First-principles data

* KZnP in #194: evGW0 from r2SCAN least direct gap by evGW0 2.02 eV
* ternary skutterudite Ge3Ir2S3 in #148: evGW0 from r2SCAN least direct gap by evGW0 1.91 eV
* CaMg2N2 in P-3m1: evGW0 from r2SCAN least direct gap by evGW0 3.97 eV [lab value: band gap 3.25 eV (powder, optical reflectance)]
* BaSrMgAs2 in #36: evGW0 from r2SCAN least direct gap by evGW0 2.17 eV
* AgIn3P2Te2 in #115: evGW0 from r2SCAN least direct gap by evGW0 0.79 eV
* MgGeAs2 in I-42d: evGW0 from r2SCAN least direct gap by evGW0 1.79 eV
* MgGa2SnN4 in #31: evGW0 from r2SCAN least direct gap by evGW0 2.96 eV
* BaCd2O3 in #71: evGW0 from r2SCAN least direct gap by evGW0 2.50 eV